G0W0 with spin-orbit coupling predicts that TlLuTe₂ [R3̄m] has a theoretical band-gap energy of 1.28 eV.
r2SCAN+rVV10 predicts that Ca₂SbI [R3̄m] has a density of 4.00 g/cm^3, a formation energy with respect to competing phases of 14 meV/atom and a crystal binding energy relative to isolated atoms of 3.65 eV atom⁻¹.
DFT-r2SCAN gives RhH2 [Fm-3m] a superconducting coherence length in the clean limit of 2517 nm, a defect-free London length λ_L with the r2SCAN functional of 40 nm, an electron–phonon coupling constant times mean square phonon energy in r2SCAN of 1742 meV² and an Allen-Dynes logarithmic average frequency ω_ln calculated with the r2SCAN functional of 34.2 meV.
isotropic Eliashberg theory in PBEsol predicts that PtHg [P4/mmm] has a T_c (isotropic Migdal–Eliashberg) of 0.0 K.
DFT-r2SCAN gives CaWO4 [I41/a] a density of 6.14 g/cm^3, a formation energy with respect to competing phases of -135 meV/atom and a crystal binding energy relative to isolated atoms of 6.44 eV atom⁻¹. In the lab, it shows a density of 6.1 g/cm³ (scheelite, single crystal).
PBEsol, harmonic predicts that ZrRhSb [F-43m] (element: Sb) has a PBEsol frequency of the lowest zone-center optical mode (imaginary given as negative) of 187 cm⁻¹, a highest Γ-point phonon frequency without LO-TO splitting (PBEsol) of 211 cm⁻¹, a min ω_ph(q) over cell-doubling q (PBEsol, < 0 if imaginary) of 103 cm⁻¹, a most negative imaginary-mode wavenumber calculated with the PBEsol functional (0 if none) of 0 cm⁻¹, an upper edge of the PBEsol phonon spectrum of 248 cm⁻¹ and a mean vibrational frequency calculated with the PBEsol functional of 167 cm⁻¹.
DFT-HSE06 gives Rb₂TeO₃ [C2/m] (remark: without LO-TO splitting) a highest Γ-point phonon frequency of 793 cm⁻¹.
r2SCAN with independent particles and HSE06's gap, where absorption reaches 1 per μm predicts that NaAgCdSe₂ [P3m1] (gap: HSE06, wavelength: 589, thickness: 500) has a photon energy at α = 1 × 10⁴ cm⁻¹ of 0.77 eV.
DFT-r2SCAN predicts that Hf₂PbC MAX phase has a density of 13.32 g/cm^3, a formation energy with respect to competing phases of -40 meV/atom, a crystal binding energy relative to isolated atoms of 6.51 eV atom⁻¹ and a DOS at the Fermi level of 0.36 per eV per atom.
r2SCAN, of the electrons alone, at long wavelengths gives cubic K2LiAlF6 [Fm-3m] an optical refractive index of 1.420 and a double refraction of 0.000. As measured, K2LiAlF6 (phase not stated) has a refractive index of 1.39 (single crystal, at 589 nm, along c).
DFT-r2SCAN gives cubic ZnZrF₆ an average volume per atom of 16.3 Å³/atom.
PBEsol, Reuss's bound at 300 K gives LuNi₂Al [Fm3̄m] a B_R (300 K, PBEsol) of 127 GPa.
r2SCAN with the coupling to phonons gives SrPtAl₃ [I4mm] a γ (r2SCAN) of 6.56 mJ/(mol K²).
DFT-r2SCAN gives cubic TiAl₃ a density of 3.45 g/cm^3, a formation energy with respect to competing phases of 33 meV/atom, a crystal binding energy relative to isolated atoms of 4.27 eV atom⁻¹ and a DOS at the Fermi level of 0.55 per eV per atom. When TiAl3 (I4/mmm) is measured, the density is 3.4 g/cm³.
r2SCAN+rVV10 gives K₄BeAs₂ [R3̄m] an E_f of -0.55 eV atom⁻¹.
r2SCAN+rVV10 predicts that KAg2TaSe4 [Ama2] has an average volume per atom of 29.1 Å³/atom.
DFT-r2SCAN gives Hf2PdH2 [I4/mmm] a net magnetization of 0.00 Bohr magnetons per atom.
DFT-r2SCAN predicts that hexagonal close-packed Mg has an E_f of 0.00 eV atom⁻¹.
DFT-r2SCAN predicts that Na₂Mg(CO₃)₂ [R3̄m] has an average volume per atom of 10.6 Å³/atom. In experiments on Na2Mg(CO3)2 (R-3), the volume is 10.54 Å³/atom (diffraction).
DFT-r2SCAN predicts that ZrGeO4 [I41/a] has an electron density-of-states effective mass of 3.90 m0, a lightest principal electron mass of 0.92 m0, an electron effective mass in the heaviest direction of 3.70 m0, a splitting between the lowest and next conduction bands at the conduction band minimum of 0.51 eV, a density of states effective mass of holes m_dh of 9.18 m0 and a hole effective mass in the lightest direction of 2.27 m0.
DFT-r2SCAN gives YCuS₂ [R3m] a density of 4.27 g/cm^3, a formation energy with respect to competing phases of 85 meV/atom and a crystal binding energy relative to isolated atoms of 5.00 eV atom⁻¹.
DFT-r2SCAN predicts that KLiO [P4/nmm] has an E_f of -1.56 eV atom⁻¹.
G0W0 with spin-orbit coupling gives KLiTe [P6₃/mmc] a theoretical band-gap energy of 4.05 eV.
DFT-r2SCAN predicts that CeCoGe₂ [Cmcm] has a net magnetization of 0.00 Bohr magnetons per atom.